Calculated properties

AgCu2Ga in P4/mmm, biaxially strained by +2% in the (001) plane / MACE-MPA-0 (machine-learned potential) (remark: doubtful: it relaxed to a cell whose proportions differ from the given one's by over 8%) / cell volume per atom 14.5 Å3/atom
SnSiO4 in Cmmm, biaxially strained by +1% in the (010) plane / rigid-ion Morse (force field) / cell volume per atom 10.2 Å3/atom
GaAlN2 in P3m1, ε_[11-20] = -2.25%, uniaxial / PET-MAD-S 1.6 (machine-learned potential) / cell volume per atom 10.8 Å3/atom
Si6C5Ge in Cm, ε_[001] = +0.8%, uniaxial / CHGNet 0.3.0 (machine-learned potential) / cell volume per atom 11.9 Å3/atom
Sn3Si in P-4m2, ε_[110] = -0.8%, uniaxial / MS2 / cell volume per atom 30.7 Å3/atom
IrCoAl2 in Fm-3m, ε_[111] = +2%, uniaxial / PBEsol / cell volume per atom 12.6 Å3/atom
GaSb in I-4m2, at a pressure of 0.5 GPa / r2SCAN / cell volume per atom 23.2 Å3/atom
Ag3CuBr4 in R-3m / LDA / cell volume per atom 21.1 Å3/atom
B20 NiSi / PET-OMat-S (machine-learned potential) / cell volume per atom 11.4 Å3/atom; vs expt.: NiSi (Pnma): volume = 12.09 Å³/atom (diffraction)
NaGaF4 in I-4m2 / PBE / cell volume per atom 14.1 Å3/atom
Ga3B3N4P2 in P3m1, at a pressure of 3 GPa / r²SCAN+rVV10 / cell volume per atom 11.2 Å3/atom
SrCaZr2O6 in Imm2, at a pressure of 10 GPa / SevenNet-0+D3(BJ) (machine-learned potential) / cell volume per atom 12.9 Å3/atom
Pb2GeSi in C2/m / PBE / cell volume per atom 29.1 Å3/atom
NiGeC in F-43m / r2SCAN / cell volume per atom 11.7 Å3/atom
Mg6ZnS7 in R-3m, ε_[0001] = -0.75%, uniaxial / PBE / cell volume per atom 17.6 Å3/atom
NiAs-type NiBi / AM05 / cell volume per atom 19.1 Å3/atom
GaAl2N3 in C222, biaxially strained by +2% in the (100) plane / PBEsol / cell volume per atom 10.9 Å3/atom
NbWAsP3 in Cm, at a pressure of 16 GPa / PET-OMAD-S (machine-learned potential) / cell volume per atom 14.3 Å3/atom
r-BN in R3m / LDA / cell volume per atom 8.7 Å3/atom; vs expt.: BN (F-43m): volume = 5.91 Å³/atom (diffraction)
TiSnS4 in I-4, +3% uniaxial strain along [001] / r2SCAN / cell volume per atom 26.9 Å3/atom
Ni2PAsS2 in P21, biaxially strained by +1% in the (001) plane / PBE / cell volume per atom 15.1 Å3/atom
SnP in I4mm / PET-MAD-S 1.6 (machine-learned potential) / cell volume per atom 22.4 Å3/atom
Ru2GeSi in P4/mmm, +1% biaxial strain in the (110) plane / MACE-MPA-0 (machine-learned potential) / cell volume per atom 13.3 Å3/atom
InBi in P4/nmm / MACE-MPA-0 (machine-learned potential) / cell volume per atom 31.8 Å3/atom; vs expt.: volume = 29.88 Å³/atom (diffraction)
Zn2SeTe in P3m1, biaxially strained by +2% in the (0001) plane / PBEsol / cell volume per atom 25.7 Å3/atom
Sc2In2Al3N7 in R3m, biaxially strained by -2% in the (0001) plane / r2SCAN / cell volume per atom 10.1 Å3/atom
MnPSe3 in C2/m / rev-vdW-DF2 / cell volume per atom 22.8 Å3/atom
ZnSnO2 in P4mm / rev-vdW-DF2 / cell volume per atom 16.2 Å3/atom
Cr2Tl in I4/mmm, +1.5% biaxial strain in the (001) plane / PBEsol / cell volume per atom 14.8 Å3/atom
CsSbNb2O7 in P4/mmm / MACE-MPA-0 (machine-learned potential) / cell volume per atom 16.2 Å3/atom
B2 RhAl in Pm-3m / LDA / cell volume per atom 12.8 Å3/atom
Ga2B3N3As2 in Cm, at a pressure of 6 GPa / PBEsol / cell volume per atom 10.7 Å3/atom